Computed values

Ga₄Al₃In₃P₄Sb₆ [Cm, monoclinic], at 6 GPa | HSEsol | theoretical band gap 0.78 eV
Al4As3Sb [R3m], -1% uniaxial strain along [0001] | PET-OMat-S (machine-learned potential) | energy relative to the unstrained cell 0.925 meV/atom | uniaxial stress, positive in tension -1.169 GPa
LaCuGa [P6₃/mmc, hexagonal] | r²SCAN (remark: doubtful: it relaxed to a cell whose proportions differ from the given one's by over 8%; without LO-TO splitting) | highest zone-center phonon 191 cm⁻¹
α-Co [P6₃/mmc, hexagonal], -2.4% uniaxial strain along [1-100] | TM | density of states within about 0.2 eV of the Fermi level 0.843 states/eV per atom | spin polarisation near the Fermi level -66.11 % | largest spin moment on one atom 1.635 μB | energy relative to the unstrained cell 5.260 meV/atom | uniaxial stress, positive in tension -6.193 GPa; vs experiment: unstrained Co (P63/mmc): ordered moment 1.71 μB (powder, for Co)
NbCu7 [Fm-3m], on the lattice of CrCu7 | PBEsol | density of states within about 0.2 eV of the Fermi level 0.968 states/eV per atom
RbO₄Cl [P4₂/nmc, tetragonal] | PBEsol | formation energy -0.76 eV per atom; vs experiment: RbO4Cl (Pnma): formation enthalpy -437.19 kJ/mol (298 K)
AuAgBr₅ [C2/m, monoclinic] | rev-vdW-DF2 | density of states within about 0.2 eV of the Fermi level 0.417 states/eV per atom
FeNiCu₂ [P4mm, tetragonal] | PBEsol | magnetic moment 0.73 μB per atom